First-principles data

Within PBEsol, gamma-ZrH (shear strain of +2.25% between the [001] and [100] directions) is found to have a near-Fermi-level density of states (DOS, window half-width ≈ 0.2 eV) of 0.550 states/eV per atom, a mean magnitude of the group velocity on the Fermi surface of 3.153 10⁵ m/s, a Drude plasma energy ħω_p averaged over directions of 4.087 eV, a (ρλ)_avg over directions of 12.48 10⁻¹⁶ Ω m², an elastic strain energy of 0.806 meV/atom and a shear stress of 0.965 GPa.
Within PBE, Ag3 Rh1 (space group P-6m2) is found to have a near-Fermi-level density of states (DOS, window half-width ≈ 0.2 eV) of 0.682 states/eV per atom and a mean magnitude of the group velocity on the Fermi surface of 4.878 10⁵ m/s.
Heusler TiRu2Al (space group Fm-3m) was studied in LDA, where its formation energy from the elements equals -0.75 eV atom⁻¹.
rock-salt BP was studied in r²SCAN, where its near-Fermi-level density of states (DOS, window half-width ≈ 0.2 eV) equals 0.356 states/eV per atom, its mean magnitude of the group velocity on the Fermi surface equals 11.71 10⁵ m/s and its energy relative to zinc blende equals 1227 meV/atom.
cubic ScN (pressurized to 3 GPa) was studied in r²SCAN, where its average volume per atom equals 11.2 Å3/atom. Experiment gives ScN (Fm-3m) at ambient pressure a volume of 11.39 Å³/atom (diffraction).
Within PBEsol, B3 In1 N4 (space group P-43m) is found to have a cell length a of 4.000 Å, a crystal density of 5.275 g/cm^3 and a mean nearest-neighbour distance of 1.706 Å.
Within MS2, ordered Mg0.5Zn0.5Te (space group P-4m2) ((001) in-plane biaxial strain of +1%) is found to have a harmonic average of the effective mass of holes over crystal directions of 0.327 m_0.
As1 Ga3 P2 (space group I-4m2) was studied in r2SCAN+D3(BJ), where its calculated minimum vertical band gap equals 1.786 eV.